Calculated properties

crystal, symmetry, case, functional, formation energy [eV per atom], measured
cubic perovskite cesium strontium fluoride, -, -, r2SCAN0, -3.73, -
Na2Au3In, P63/mmc, -, r2SCAN meta-GGA, -0.36, -
BaTaIr5B2, P4/mmm, -, DFT (PBE), -0.45, -
Ba3TlO, Pm-3m, -, DFT (PBE), -1.21, -
YTh2Ni3Al3, Amm2, no spin, r2SCAN meta-GGA, -0.61, -
johannsenite (CaMnSi2O6), -, -, r2SCAN+U+rVV10, -3.04, "formation enthalpy = -2947.2 kJ/mol (clinopyroxene, 298 K)"
Be2AlVN4, Pc, -, r2SCAN meta-GGA, -1.22, -
CaCu2MnO6, C2/m, -, r2SCAN+U, -1.61, -
CsAcF4, R-3m, -, vdW-DF3-opt2, -3.85, -
Mn2As2O7, C2/m, -, r2SCAN+U, -1.75, -
NaVCl2F4, C2/m, -, r2SCAN meta-GGA, -2.47, -
Ba2PdO2, I4/mmm, -, HSE06 hybrid DFT, -2.04, -
AgO2, P42/mnm, -, DFT (PBE), 0.33, -
S2O3Br3, P1, -, r2SCAN+D4, -0.56, -
Ta4Ir3Pd, P4/mmm, -, r2SCAN meta-GGA, -0.56, -
Rb2NaHoF6, I4/m, -, r2SCAN meta-GGA, -3.61, -
NbSe2Br2, P-1, -, HSE06+D3, -0.86, -
MgGa2As2, R-3m, -, r2SCAN+rVV10, -0.42, -
Mn4Co2NiPd, P4/mmm, -, r2SCAN meta-GGA, -0.23, -
NaY2CuS4, Cmcm, -, r2SCAN meta-GGA, -1.87, -
Na4Mn2(P2O7)F6, P2/c, -, r2SCAN+U, -2.69, -
K2Mg(CO3)2, R-3m, -, r2SCAN meta-GGA, -2.06, -
CsAuBiAs, Cmc21, -, r2SCAN+rVV10, -0.32, -
monoclinic yttrium oxyhydroxide, -, -, r2SCAN+rVV10, -2.92, -
Cs2PdBi2, Cmcm, -, r2SCAN+rVV10, -0.51, -
Co3O2(BO3), P2/m, -, r2SCAN+U, -1.65, -
PbMg(TeO3)2, P3m1, -, r2SCAN meta-GGA, -1.47, -
YOs2, Fd-3m, -, DFT (PBE), -0.26, "YOs2 (P63/mmc): formation enthalpy = -74.4 kJ/mol (powder, direct synthesis calorimetry at 1473 K)"
Mg(OH)2·H2O, P21, -, r2SCAN+rVV10, -1.56, -
cubic antiperovskite K3OBr, -, -, DFT (PBE), -1.33, -
Rb4MnSe3, Cc, -, DFT (PBE), -0.88, -
Cs8Fe2O3Se4, P-3m1, -, r2SCAN+rVV10, -1.45, -